Calculated properties

We ran r2SCAN meta-GGA on a neutral Sn vacancy (site 2 of 2) in MgSnO2 [Fmm2] (36-atom cell) and found that its net spin magnetic moment per cell is 2 μB and its maximum spin magnetic moment on a single atom is 0.115 μB.
When monoclinic Na₂Li₂MgZnTe₄ [Cm, #8] is calculated with PET-MAD-S 1.6+D3(BJ) (machine-learned potential), the S-wave velocity of the polycrystalline material is 2.022 km/s and the ΘD (elastic) is 225.3 K.
We ran AM05 on tetragonal Ca₂Rh₄Sn₃Sb [P4̄m2, #115] and found that its near-Fermi-level density of states (DOS, window half-width ≈ 0.4 eV) is 0.522 states/eV per atom.
When Sr2CuP2O8 [C2/m] is calculated with HSE06 hybrid DFT (remark: not the ground state), the a is 11.55 angstrom, the lattice constant b is 5.088 angstrom, the lattice constant c is 6.621 angstrom, the ρ_calc is 3.817 g/cm3, the average nearest-neighbor distance is 1.710 angstrom and the β angle of the conventional unit cell is 106.5 deg. In experiments on Sr2CuP2O8 (C2/m), a = 11.51, b = 5.07, c = 6.57 Å (on the paper's own axes).
We ran DFT (PBEsol) on the (100) surface of Cs2TlCl5 [I4mm] (15.4 Å film) and found that its ionization potential (IP) is 7.21 eV.
We ran DFT-LDA on a (001)-oriented monoclinic Na₂Li₂IrO₄ surface [C2/m, #12] (6.0 Å thin film) and found that its E_vac − EF is 3.00 eV.
We ran HSE12 on LaPdNi3B [P6/mmm] and found that its near-Fermi-level density of states (DOS, window half-width ≈ 0.4 eV) is 0.306 states/eV per atom.
We ran BEEF-vdW on Sb substituting for Se (next to 1 Cu) in CsLa2CuSe4 [Cmcm] (1 in 16) and found that its net spin magnetic moment per cell is 1.001 μB and its maximum spin magnetic moment on a single atom is 0.198 μB.
When substitutional antimony on the germanium site (Sb_{Ge}) in trigonal Mg₃Sc₃CuGe₂ [P31m, #157] (site fraction 1/6) is calculated with DFT (PBEsol), the energy of substitution is 0.16 eV.
We ran optB88-vdW on substitutional cadmium on the calcium site (Cd_{Ca}) in tetragonal CaRhGe₃ [I4mm, #107] (site fraction 1/5) (remark: doubtful: it includes the strain energy of another functional's geometry) and found that its energy of substitution is 2.91 eV.
We ran r2SCAN+SOC on substitutional germanium on the molybdenum site (Ge_{Mo}) in trigonal molybdenum mononitride [P3m1, #156] (site fraction 1/18) and found that its energy of substitution is 2.50 eV.
We ran B3PW91 on tetragonal Rb₂MgCl₂Br₂ [I4/mmm, #139] and found that its theoretical maximum gap around the Fermi energy is 5.994 eV and its theoretical gap between the highest occupied and lowest unoccupied levels is 5.994 eV.